DFT results

rev-vdW-DF2 predicts that hexagonal S$_2$SnZn (P$\bar{6}$m2, hexagonal) (on the lattice of CdSnS2) has a mean nearest-neighbor separation of 2.547 angstrom and a mean distance d$_{avg}$ of the 3 nearest atoms from the Zn site of 2.388 angstrom.
DFT-PBEsol gives orthorhombic AlGa$_4$P$_5$ (Imm2, orthorhombic) (-1% biaxial strain in the (010) plane) a calculated bandgap energy of 1.40 eV.
revPBE predicts that zinc-blende SZn (F$\bar{4}$3m, cubic) (remark: doubtful: it includes the strain energy of another functional's geometry) has an energy relative to the P63mc (form 1) phase of -0.48 meV atom⁻¹.
SevenNet-l3i5 (machine-learned potential) predicts that orthorhombic Cl$_3$In$_2$K (Immm, orthorhombic) has a lowest ω$_{opt}$(Γ) (< 0 if imaginary) of -56.69 cm-1.
DFT-PBE gives orthorhombic Ge$_5$Ta$_3$ (Pmmm, orthorhombic) a density of states N(E) averaged over approximately E$_F$ ± 0.2 eV of 0.479 states/eV per atom.
DFT-PBEsol predicts that orthorhombic S$_2$SeSn$_4$Te (Cmmm, orthorhombic) has a formation energy per atom of -0.37 eV atom⁻¹.
DFT-PBE gives orthorhombic BaO$_6$SrZr$_2$ (Cmmm, orthorhombic) a calculated bandgap energy of 3.10 eV.
rev-vdW-DF2 gives rhombohedral O$_3$SrTi (R3m, rhombohedral) (+0.75% biaxial strain in the (11-20) plane) a calculated direct gap E$_g$,dir of 2.560 eV. As measured, unstrained O3SrTi (cubic perovskite, Pm-3m) has a smallest direct gap of 3.77 eV (single crystal, 300 K, spectroscopic ellipsometry).
LDA (VWN) predicts that monoclinic HfPtS$_4$ (P2/m, monoclinic) has a calculated direct gap E$_g$,dir of 0.792 eV.
GFN1-xTB (tight binding) predicts that SiC (P-6m2) (-1% uniaxial strain along [1-100]) has an electron effective mass of 0.86 m₀. Experimentally, unstrained SiC (phase not stated) has an electron mass of 0.6 m_e.
DFT-PBEsol predicts that tetragonal Br$_6$Cs$_2$HgP (P4/mmm, tetragonal) has a formation energy per atom of -1.07 eV atom⁻¹.
EAM (force field) gives Fe2Co2PtNi (Amm2) (+2% biaxial strain in the (001) plane) a strain energy per atom of 4.534 meV atom⁻¹ and an average in-plane stress (tensile positive) of 3.166 GPa.
PET-OMAD-S (machine-learned potential) gives orthorhombic Au$_4$In$_7$Sb (Amm2, orthorhombic) (-1.5% uniaxial strain along [010]) an average volume per atom of 23.5 Å^3/atom.
rev-vdW-DF2 predicts that trigonal AsGe$_2$SbTe$_5$ (P3m1, trigonal) (-0.75% biaxial strain in the (0001) plane) has a calculated bandgap energy of 0.15 eV.
AM05 predicts that Ta3TiVC5 (I4mm) has a density of states N(E) averaged over approximately E$_F$ ± 0.2 eV of 0.401 states/eV per atom.
PET-OMAD-S (machine-learned potential) predicts that NiPtAg2Cu4 (P4/mmm) (-1.2% biaxial strain in the (001) plane) has an average volume per atom of 12.9 Å^3/atom.